Calculated properties

TASK run on orthorhombic Sc2InAlN4 in No. 65, ε_biax = -3% in the (100) plane, all other strains zero finished: theoretical min. direct gap = 1.550 eV
PBEsol on HSE06 bands + spin-orbit coupling run on tetragonal ordered Sr0.75Ca0.25S in No. 123 finished: mean mobility of electrons over crystal directions at room temperature = 51.31 cm² V⁻¹ s⁻¹, ab-plane electron mobility μ_e at room temperature = 52.79 cm² V⁻¹ s⁻¹, electron mobility along the c axis at room temperature = 48.34 cm² V⁻¹ s⁻¹
AM05 run on tetragonal K2Li2SeTe in No. 99 finished: V/N = 27.1 A^3/atom
PBEsol+D3(BJ) run on tetragonal Al3As2Sb in No. 119 (remark: doubtful) finished: average electron effective mass = 0.33 mₑ
GGA-PBEsol run on HfCo2Al in I4/mmm finished: net magnetization = 0.24 μB per atom; vs measured: HfCo2Al (Heusler): saturation moment per atom = 0.205 μB
PET-OMAD-S (machine-learned potential) run on tetragonal SrPtMg2Si in No. 107 (remark: without LO-TO splitting) finished: highest-frequency Γ mode without LO–TO splitting = 325 cm^-1
r2SCAN meta-GGA run on Cu3VSe3Te in R3m, on the lattice of Cu3VS3Te finished: lowest zone-center optical phonon frequency (negative if imaginary) = 68.06 cm^-1
HSE06 hybrid DFT run on rhombohedral ordered K2S0.5Te0.5 in No. 166, with the lattice vectors of Rb4STe finished: theoretical E_g = 2.47 eV
TASK run on tetragonal Ga4Al2P3As3 in No. 115, +4.5% uniaxial deformation along [100], cell otherwise fixed finished: theoretical E_g = 1.90 eV
r2SCAN meta-GGA run on B19 VPt, +1.6% uniaxial deformation along [010], cell otherwise fixed (remark: without LO-TO splitting) finished: highest-frequency Γ mode without LO–TO splitting = 250 cm^-1
r2SCAN meta-GGA run on chalcopyrite silver thiogallate in No. 122, uniaxially strained by -1.2% along [110] finished: E(ε) − E(0) = 0.624 meV per atom, uniaxial tensile stress (negative in compression) = -0.774 GPa
rVV10 run on ZrTi2Te6 in P-31m (remark: without LO-TO splitting) finished: highest-frequency Γ mode without LO–TO splitting = 234 cm^-1
GGA-PBEsol run on trigonal silver fulminate (AgNCO) in No. 148 finished: lowest zone-center optical phonon frequency (negative if imaginary) = 20.32 cm^-1, relative permittivity ε_r (electronic contribution, averaged over directions) = 3.801, orientationally averaged refractive index in the long-wavelength limit = 1.950, optical anisotropy Δn (n_e − n_o) = 0.356
EAM (force field) run on auricupride (AuCu3) finished: V/N = 13.2 A^3/atom; vs measured: volume = 13.08 Å³/atom (diffraction)
PET-MAD-S 1.6 (machine-learned potential) run on orthorhombic GaAlBP3 in No. 44 finished: incompressibility = 101 GPa
PBEsol+D3 run on orthorhombic ordered GaP0.8Sb0.2 in No. 44, ε_biax = +0.5% in the (100) plane finished: theoretical min. direct gap = 0.674 eV
rVV10 run on monoclinic Mo3SSe4Te in No. 8 finished: lowest zone-center optical phonon frequency (negative if imaginary) = 81.28 cm^-1
HISS run on rhombohedral CdZn4S3Te2 in No. 160 finished: lowest zone-center optical phonon frequency (negative if imaginary) = 31.11 cm^-1
r2SCAN meta-GGA run on monoclinic InGaBAlP4 in No. 6, -3.6% uniaxial deformation along [001], cell otherwise fixed finished: E(ε) − E(0) = 15.75 meV per atom, uniaxial tensile stress (negative in compression) = -7.404 GPa
HSE06 hybrid DFT run on tetragonal LaRuIrB2 in No. 119 finished: lowest zone-center optical phonon frequency (negative if imaginary) = 89.79 cm^-1
r2SCAN meta-GGA run on rhombohedral W2CoIr3 in No. 166, with the lattice vectors of Nb2CoIr3 (remark: doubtful; without LO-TO splitting) finished: highest-frequency Γ mode without LO–TO splitting = 351 cm^-1
mTASK run on monoclinic SrMg4S3O2 in No. 8 finished: average electron effective mass = 0.44 mₑ
TASK run on monoclinic In4B2N4AsP in No. 8 (remark: doubtful: the gap is so narrow that the bands may be inverted) finished: average electron effective mass = 0.09 mₑ
PET-OMAD-S (machine-learned potential) run on Ca3STe2 in P-3m1 finished: arithmetic mean of the Voigt and Reuss shear moduli = 28.66 GPa, Hill-averaged Young's modulus = 70.72 GPa, elastic stiffness coefficient c11 = 77.59 GPa, elastic stiffness coefficient c12 = 23.61 GPa, elastic stiffness coefficient c13 = 30.09 GPa, elastic stiffness coefficient c33 = 75.92 GPa
rVV10 run on monoclinic Zr2Ti2Se7S in No. 8 finished: V/N = 23.9 A^3/atom
GGA-PBEsol run on rhombohedral Zn2GaAl3O8 in No. 166, ε_biax = -1.2% in the (0001) plane finished: E(ε) − E(0) = 3.621 meV per atom, mean biaxial stress (tension positive) = -5.066 GPa
HISS run on hexagonal Be5Ti in No. 191 finished: lowest zone-center optical phonon frequency (negative if imaginary) = 300.6 cm^-1
PET-OMat-S+D3(BJ) (machine-learned potential) run on monoclinic Y2In2Se5S in No. 8 finished: V/N = 27.8 A^3/atom
HSE06 hybrid DFT run on monoclinic MnCoNi10 in No. 12 finished: theoretical E_g = 0.00 eV
M08-SO run on monoclinic K2Li2ThO4 in No. 12, ε_biax = -0.75% in the (001) plane finished: theoretical E_g = 6.74 eV
SevenNet-0 (machine-learned potential) run on Au2Al2SeS3 in P1 finished: isotropic aggregate V_S = 2.114 km/s, θ_D from elastic constants = 258.8 K
r2SCAN meta-GGA run on LiSr2NS in P4/mmm, on the lattice of LiCa2NS finished: nearest-neighbor distance averaged over all atoms = 2.346 Å, average Sr-site bond length (2 nearest neighbors) = 2.378 Å